{"compound": "demicheleite-(I) (bismuth sulfoiodide)", "system": "at the r2SCAN+rVV10 geometry", "measured": "smallest direct gap 1.63 eV (room-temperature photoluminescence peak)", "method": "mTASK", "calculated direct band gap [eV]": 2.89}
{"compound": "Pr3Ga3Ge2O10S3", "space_group": "P-62c", "method": "PBE+D3", "heat of formation [eV per atom]": -2.2}
{"compound": "cubic silicon hexaboride", "measured": "volume 10.06 Å³/atom (diffraction)", "method": "r2SCANh", "average volume per atom [Å3/atom]": 10}
{"compound": "colquiriite-type LiSAF", "method": "revPBE", "compression modulus [GPa]": 52}
{"compound": "Sc5Ga3", "space_group": "P63/mcm, #193", "method": "r2SCAN0", "net spin moment [μB per atom]": 0.0}
{"compound": "NdPO4", "space_group": "P21/c", "measured": "b = 6.956 Å (powder X-ray diffraction, on the paper's own axes)", "method": "r2SCAN+rVV10", "a-axis lattice constant [Å]": 6.394, "b-axis length [Å]": 6.956, "unit cell dimension c [Å]": 8.133, "β angle [°]": 126.40}
{"compound": "silver iodate", "space_group": "Pca21, #29", "measured": "formation enthalpy -171.5 kJ/mol, or -0.3555 eV/atom (single crystal)", "method": "DFT-HSE06", "heat of formation [eV per atom]": -0.2}
{"compound": "cesium tetrachlorocuprate", "space_group": "Pnma, #62", "method": "r2SCAN+rVV10", "heat of formation [eV per atom]": -1.7}
{"compound": "nickelphosphide (trinickel phosphide)", "method": "vdW-DF2", "m_spin(Ni) [μB]": 0.00}
{"compound": "niobium tin carbide MAX phase", "method": "revPBE", "heat of formation [eV per atom]": -0.4}
{"compound": "rock-salt TaC", "space_group": "Fm-3m", "measured": "volume 11.04 Å³/atom (diffraction)", "method": "AM05", "average volume per atom [Å3/atom]": 11}
{"compound": "scandium chloride", "space_group": "R-3, #148", "measured": "volume 26.11 Å³/atom (293 K, diffraction)", "method": "DFT-r2SCAN", "average volume per atom [Å3/atom]": 27}
{"compound": "Cs3Sb2Br9", "space_group": "P-3m1", "measured": "a = 7.902, c = 9.712 Å (layered vacancy-ordered perovskite, 300 K, powder XRD)", "method": "AM05", "a-axis lattice constant [Å]": 8.079, "unit cell dimension c [Å]": 9.844}
{"compound": "CsDyCdSe3", "space_group": "Cmcm, #63", "measured": "band gap 2.57 eV (single crystal, (010) face)", "method": "B3LYP", "remark": "4f levels left out", "calculated Eg [eV]": 3.3}
{"compound": "C15 NbCr2", "method": "rVV10", "m_spin(Nb) [μB]": 0.00, "m_spin(Cr) [μB]": 0.00}
{"compound": "orthorhombic platinum silicide", "space_group": "Pnma, #62", "measured": "volume 14.79 Å³/atom (diffraction)", "method": "PET-OMat (a learned potential that was trained on PBE), at its own relaxed structure and not DFT's", "average volume per atom [Å3/atom]": 15}